When rhombohedral RbScTe₂ [No. 166] is calculated with GGA-PBEsol (remark: doubtful), the total (electronic + ionic) dielectric constant is 16.1.
We ran GGA-PBEsol on Cd4Hg2S4TeSe [P1] (+1.5% biaxial strain in the (001) plane) and found that its computed energy gap is 0.15 eV.
We ran r2SCAN+D3(BJ)-ATM on hexagonal FrLuO₂ [No. 194] and found that its harmonic mean of the directional hole effective masses is 0.914 m_e.
When WCu2Ag [P4/mmm] is calculated with GGA-PBEsol, the compression modulus is 184 GPa.
We ran r2SCAN meta-GGA on Nb10CoRh [C2/m] (+3% biaxial strain in the (100) plane) and found that its density of states within about 0.4 eV of the Fermi energy is 0.957 states/eV per atom, its strain-induced change in total energy is 23.00 meV atom⁻¹ and its mean biaxial stress (tension positive) is 6.909 GPa.
We ran r2SCAN meta-GGA on tetragonal SrRhSn [No. 129] (+3% axial strain in the [110] direction) (remark: without LO-TO splitting) and found that its ω_max(Γ) is 185 cm-1.
We ran rMS-RPBEl on trigonal ZrPb₂S₃Se₃ [No. 156] and found that its density of states within about 0.2 eV of the Fermi energy is 0.139 states/eV per atom.
Experiment gives VB (Cmcm) a volume of 9.43 Å³/atom (diffraction). When orthorhombic VB [No. 62] is calculated with HSE06 hybrid DFT, the cell volume per atom is 8.8 Å3/atom.